Computed values

crystal  space group  system  method  remark  result  experiment
Sc2InAl3N6  P3m1  -  MACE-MPA-0 (machine-learned potential)  -  elastic constant C44 4.71 GPa; highest zone-centre vibration of the computed cell 749.3 cm⁻¹; energy of mixing from InAlN2 and ScAlN2 in the P3m1 structure 5.489 meV/atom  -
Ti2Ag  #139  (110) slab, film 10.4 angstroms in thickness  WC  -  density of states within about 0.2 eV of the Fermi level 1.512 states/eV per atom  -
Cd2SeTe  R3m  -  PBEsol  -  theoretical gap between filled and empty levels 0.066 eV  -
Sb6SSe2Te6  #8  Sb_Te⁰ (site 1 of 4), calculated in a cell of 30 atoms  PBE+D3  -  theoretical widest gap near the Fermi level 0.335 eV; theoretical gap between filled and empty levels 0.000 eV  -
ZrSiTe  #129  V_Zr⁰, calculated in a cell of 24 atoms  PBE  -  theoretical gap between filled and empty levels 0.000 eV  -
ordered Sn0.75Ge0.25O2  #10  V_O⁰ (site 2 of 4), 24-atom cell, μ_i = μ_i(pure element)  PBE  -  formation energy 3.86 eV  -
ordered Ta0.5Nb0.5C  #187  (11-20) slab, film 5.5 angstroms in thickness  r²SCAN  doubtful  work function 3.86 eV  -
TiGe2O6  #5  -  SevenNet-0 (machine-learned potential)  -  volume 16.4 Å³/atom  -
Sc3Y2N5  I4/mmm  (110) surface, 7.1 Å film  PET-OMat-S (machine-learned potential)  -  surface energy 0.97 J/m2  -
Sr3CrN3  #176  (0001) slab, film 5.2 angstroms in thickness  PBEsol  -  electron affinity 1.88 eV  -
MoS2  -  neutral S vacancy in a sheet, under +1.5% of biaxial strain in its plane, 36-atom cell  LDA  -  theoretical widest gap near the Fermi level 1.037 eV; theoretical gap between filled and empty levels 1.037 eV  -
Ga3AsSb2  P3m1  (11-20) surface, 6.3 Å film  PBEsol  -  surface energy 0.59 J/m2  -
Sb2Te3  #166  -  LDA  -  volume 30.9 Å³/atom  volume = 31.24 Å³/atom (diffraction)
Te2Se  #5  (100) slab, film 14.4 angstroms in thickness  LDA+SOC  -  ionization energy 4.78 eV  -
Ti2CoNiSi8  Cmmm  -  r²SCAN  -  density of states within about 0.4 eV of the Fermi level 0.331 states/eV per atom  -
L12-ordered Fe3Pt  -  -  PBEsol  -  volume 12.4 Å³/atom  volume = 12.97 Å³/atom (diffraction)